Ga2AsCl (Pmn21, No. 31), -2% equibiaxial strain in (001)
functional: PET-MAD-S 1.6 (machine-learned potential)
energy difference ΔE with respect to the unstrained lattice: 3.161 meV/atom
mean in-plane normal stress in the tension-positive convention: -0.909 GPa

Na2CdSe2O6 (R-3m, No. 166)
functional: MACE-MPA-0 (machine-learned potential)
remark: doubtful: the cell is unstable against strain in DFT
elastic tensor component C11: 72.77 GPa
elastic tensor component C12: 45.54 GPa
elastic tensor component C13: 10.71 GPa
elastic tensor component C33: 45.82 GPa
elastic tensor component C44: -47.86 GPa

CuSiN2 (P-6m2, No. 187)
functional: LDA
frequency of the lowest Γ-point optical mode (negative values denote imaginary frequencies): -238.8 1/cm

AlN (F-43m), on the lattice of GaN
functional: PBE
G_Hill: 111.7 GPa
Hill-averaged Young's modulus: 259.2 GPa
elastic tensor component C11: 219.9 GPa
elastic tensor component C12: 80.98 GPa
elastic tensor component C44: 153.5 GPa
measured: unstrained AlN (P63mc): shear modulus 130 GPa (polycrystal, ultrasonic); unstrained AlN (hexagonal, P63mc): Young's modulus 350 GPa (ceramic)

ZrSi2O6 (C222, No. 21), under 2 GPa
functional: rigid-ion Morse (force field)
cell volume per atom: 17 Å^3/atom

ordered Ge0.5Si0.5O2 (C2, No. 5), +1.5% equibiaxial strain in (001)
functional: PBEsol
d_max from Ge to its first coordination shell: 1.773 Å
out-of-plane strain normal to (001): -0.452 %

ScSbSe3 (R3m, No. 160)
functional: PET-OMAD-S+D3(BJ) (machine-learned potential)
remark: without LO-TO splitting
maximum zone-center phonon frequency (no LO-TO splitting): 272 1/cm

Cu6Ir3Pt (P-6m2, No. 187), under 2 GPa
functional: PBE+D3(BJ)-ATM
density of states N(E) averaged over approximately EF ± 0.2 eV: 0.947 states/eV per atom

Si3Ge2Sn (Imm2)
functional: GFN1-xTB (tight binding)
frequency of the lowest Γ-point optical mode (negative values denote imaginary frequencies): 42.15 1/cm

Ba2LiOsO6 (Fm-3m), +1.5% biaxial strain in the (111) plane
functional: PET-OMat-S (machine-learned potential)
cell volume per atom: 14 Å^3/atom
measured: unstrained Ba2LiOsO6 (Fm-3m): volume 13.31 Å³/atom (diffraction)

ordered Sn0.5Ge0.5O2 (F-43m, No. 216)
functional: r2SCAN
calculated band gap: 2.8 eV

SnGe3Se2S2 (Pm, No. 6), +1.5% equibiaxial strain in (001)
functional: HSE06@PBE
calculated Eg^dir: 1.586 eV